Calculations on Rb$_5$Li$_6$B$_{11}$O$_{22}$ [C2] (on the r2SCAN structure) with QSGW yield a calculated band gap of 9.51 eV.
With HSE06+D3, we obtain for β-pyrochlore RbOs$_2$O$_6$ a spin moment of Os of 1.19 μB.
Experiment gives MnV2O4 (Fd-3m) a = 8.519 Å (spinel). With r2SCANh, we obtain for spinel MnV$_2$O$_4$ a lattice constant a of 8.490 Å.
Experimentally, Ca2Mg5Si8O22(OH)2 (C2/m) has a formation enthalpy of -12320 kJ/mol (tremolite, 298.15 K). Calculations on Ca$_2$Mg$_5$Si$_8$O$_{22}$(OH)$_2$ [C2/m] with PBE yield a formation energy of -2.74 eV per atom.
Calculations on ZnAl2O4 spinel [Fd-3m] with r²SCAN yield a calculated band gap of 4.77 eV.
As measured, Ag5IO6 (R-3c) has a volume of 13.63 Å³/atom (diffraction). With revPBE+D3, we obtain for Ag$_5$IO$_6$ [R-3c] a volume of 13.7 Å³ per atom.
Calculations on skutterudite EuRu$_4$Sb$_{12}$ with r2SCAN+D4 yield a spin moment of Eu of 6.87 μB.
In the lab, CsAuI3 (I4/mmm) shows a = 8.284, c = 12.092 Å (tetragonal distorted perovskite, powder X-ray diffraction). With optB86b-vdW, we obtain for tetragonal CsAuI$_3$ perovskite [I4/mmm] a lattice constant a of 8.216 Å and a lattice constant c of 11.963 Å.
Calculations on K$_2$Te [Fm-3m] (on the r2SCAN+rVV10 structure) with LC-ωPBE yield a calculated band gap of 7.46 eV.
Experiment gives HfB2O5 (P21/c) a = 4.385, b = 6.906, c = 8.976 Å (X-ray diffraction, on the paper's own axes). Calculations on HfB$_2$O$_5$ [P2$_1$/c] with BEEF-vdW yield a lattice constant a of 4.425 Å, a lattice constant b of 6.967 Å, a lattice constant c of 9.048 Å and a cell angle β of 90.67 degrees.
When LiBr (Fm-3m) is measured, the static permittivity is 13.2 (table mostly at 300 K). Calculations on rock-salt LiBr [Fm-3m] with PBEsol yield a static dielectric constant of 12.7.
Calculations on CaGeO$_3$ perovskite [Pnma] with PBE+D3 yield an elastic constant C33 of 304 GPa, an elastic constant C44 of 116 GPa and an elastic constant C66 of 134 GPa.
With r2SCAN-L, we obtain for B3 BeSe a formation energy of -0.89 eV per atom.
Calculations on CaTe$_2$O$_5$ [P2$_1$/c] with r2SCANh yield a formation energy of -1.74 eV per atom.
Experiment gives Ag2CrO4 (Pnma) a = 10.065, b = 7.013, c = 5.538 Å (powder X-ray diffraction, on the paper's own axes). Calculations on Ag$_2$CrO$_4$ [Pnma] with MS2 yield a lattice constant a of 10.002 Å, a lattice constant b of 6.952 Å and a lattice constant c of 5.501 Å.
When Ca(OH)2 (P-3m1) is measured, the highest zone-centre phonon is 3620 cm⁻¹ (Raman spectroscopy). With rVV10, we obtain for Ca(OH)$_2$ [P-3m1] (remark: without LO-TO splitting) a highest zone-center phonon of 3613 cm⁻¹.